First-principles data

When β-WB is calculated with PET-MAD-S 1.6 (machine-learned potential), the average volume per atom is 10.3 Å^3/atom. In experiments on WB (I41/amd), the volume is 10.27 Å³/atom (diffraction).
We ran PBEsol on rhombohedral Cu$_{3}$Ni (space group R-3m) and found that its average volume per atom is 11.0 Å^3/atom.
When cubic perovskite CsGeBr$_{3}$ is calculated with PBEsol, the average volume per atom is 32.6 Å^3/atom.
We ran PET-OMat-S (machine-learned potential) on monoclinic Si$_{4}$GeSn$_{3}$ (space group P2) and found that its average volume per atom is 26.2 Å^3/atom.